First-principles data

1. trigonal GeMgS3Sn [P3m1]: GLLB-SC harmonic average of the effective mass of holes over crystal directions 0.264 m0
2. tetragonal TaTi2W3 [P4/mmm]: MACE-MPA-0 (machine-learned potential) min. optical phonon freq. at Γ (imag. as negative) 67.07 cm^-1
3. rhombohedral InLuO6Zn3 [R3m]: rev-vdW-DF2 calculated direct gap Eg,dir 1.056 eV
4. MgCuAl [Cmcm]: GAM (remark: doubtful: it relaxed to a cell whose proportions differ from the given one's by over 8%; without LO-TO splitting) highest-frequency Γ mode without LO–TO splitting 447 cm^-1
5. orthorhombic AuIn3Ni2 [Cmmm]: HISS calculated Eg 0.0 eV
6. CdScAlSe3Te [P1]: r²SCAN+rVV10+SOC calculated Eg 1.8 eV
7. tetragonal AgAuPd [I4mm]: optB88-vdW formation energy -0.1 eV/atom
8. trigonal As3In6NP2 [P3m1]: GFN1-xTB (tight binding) mean atomic volume 25 Å3/atom
9. CaF2 [Fm-3m], +1.12% shear strain between [110] and [001]: HSE06 (remark: without LO-TO splitting) highest-frequency Γ mode without LO–TO splitting 320 cm^-1 [experimental value: unstrained CaF2 (fluorite, Fm-3m): highest zone-centre phonon = 323 cm⁻¹ (single crystal, 300 K, Raman spectroscopy)]
10. 3R delafossite CuO2Y: PBEsol mean atomic volume 15 Å3/atom
11. monoclinic La3Lu2S3Se3Y [Cm]: r²SCAN+SOC N(E) within ~0.4 eV of EF 0.429 states/eV per atom
12. trigonal AsGa3P2 [P3m1], using the Al3P2As cell parameters: HSE12 calculated Eg 2.3 eV
13. Y3Ag2Al [P-3m1]: PBEsol mean atomic volume 23 Å3/atom
14. tetragonal CaNPtSi [P4/nmm]: TPSS mean atomic volume 16 Å3/atom
15. cubic N4NbRu3 [Pm-3m]: GAM (remark: doubtful; without LO-TO splitting) highest-frequency Γ mode without LO–TO splitting 275 cm^-1
16. cubic perovskite CdCl3Cs, +4.5% biaxial strain parallel to (001), zero out-of-plane strain: PBEsol+D3 energy difference ΔE with respect to the unstrained lattice 26.18 meV per atom, half-trace of the in-plane stress tensor (compression negative) 3.223 GPa
17. ScAgZnAl [F-43m], +1% biaxial strain in the (001) plane: r²SCAN+rVV10 (remark: doubtful: the average over energy may be far from the value at the Fermi level itself, and can even change the other way) N(E) within ~0.2 eV of EF 0.286 states/eV per atom
18. cubic CdInPdRu [F-43m]: r2SCAN min. optical phonon freq. at Γ (imag. as negative) 144.2 cm^-1
19. trigonal STeTi [P-3m1], -3% (0001) biaxial strain: r2SCAN calculated Eg 0.0 eV
20. orthorhombic O2Sn [Pbca], +0.5% (001) biaxial strain: rigid-ion Morse (force field) mean atomic volume 11 Å3/atom [experimental value: unstrained O2Sn (P42/mnm): volume = 11.92 Å³/atom (diffraction)]
21. orthorhombic AgNi2PdSn2 [Cmmm], +2.4% (100) biaxial strain: r2SCAN (remark: without LO-TO splitting) highest-frequency Γ mode without LO–TO splitting 228 cm^-1
22. CsRbSrSe2O8 [R3m]: MACE-MPA-0 (machine-learned potential) mean atomic volume 18 Å3/atom
23. rhombohedral ordered Cd0.75Zn0.25Se0.25Te0.75 [R3m]: LDA mean atomic volume 30 Å3/atom
24. tetragonal GaMo2Ta [P4/mmm]: PET-OMAD-S (machine-learned potential) bulk modulus K 205 GPa